DFT results

When RbErS₂ [R3̄m, No. 166] (at 6 GPa) is calculated with SOGGA, the largest single-site spin moment (m_max) is 2.733 Bohr magnetons.

We ran GGA-PBEsol on YScAlIn3Te6 [C2] (C2 order with 47% unlike pairs) and found that its calculated band-gap energy is 0.31 eV.

When MnFe2MgN [P4/mmm] is calculated with r²SCAN (remark: doubtful: it relaxed to a cell whose proportions differ from the given one's by over 8%), the density of states within about 0.2 eV of the Fermi energy is 0.469 states/eV per atom, the spin polarisation near the Fermi level is -76.69 %, the polycrystalline shear modulus in the Voigt-Reuss-Hill approximation is 61.45 GPa, the E_VRH is 162.6 GPa, the second-order elastic constant C11 is 285.4 GPa and the second-order elastic constant C12 is 127.0 GPa.

When Sc₂GaF₉ [P3̄m1, No. 164] (-3.6% uniaxial strain along [0001], other dimensions held) is calculated with GGA-PBEsol, the calculated band-gap energy is 6.73 eV.

When zincblende indium(III) antimonide (+0.8% biaxial strain in the (110) plane) is calculated with PET-MAD-S 1.6 (machine-learned potential), the elastic strain energy is 1.272 meV per atom and the average in-plane stress (tensile positive) is 0.698 GPa.

We ran r²SCAN on MoCo₃Pt₂Ni₂ [P4̄m2, No. 115] (at 4 GPa) and found that its density of states within about 0.2 eV of the Fermi energy is 0.835 states/eV per atom, its spin polarisation near the Fermi level is -35.85 % and its largest single-site spin moment (m_max) is 2.017 Bohr magnetons.

When Cu₂HgGeOTe₃ [Cm, No. 8] is calculated with r²SCAN (remark: doubtful: it includes the strain energy of another functional's geometry), the formation enthalpy is -0.24 eV per atom.

When Pb₂TiO₄ [I4/mmm, No. 139] is calculated with HSE06, the volume is 14.0 Å3/atom.

We ran HSE06 on RhCuAl₂ [P4/mmm, No. 123] and found that its formation enthalpy is -0.79 eV per atom.

We ran OFR2 on TaMnIrNi [Pmmm, No. 47] and found that its total magnetic moment per atom is 0.54 μ_B/atom.

When KTlCdSnS₄ [I222, No. 23] is calculated with HSE06, the calculated band-gap energy is 3.28 eV.

Measurements on unstrained C2H6N10O2 (P-1) find a volume of 8.73 Å³/atom (153 K, diffraction). When C₂H₆N₁₀O₂ [P1̄, No. 2] (-1% biaxial strain in the (001) plane) is calculated with r2SCAN+D3(BJ), the volume is 8.5 Å3/atom.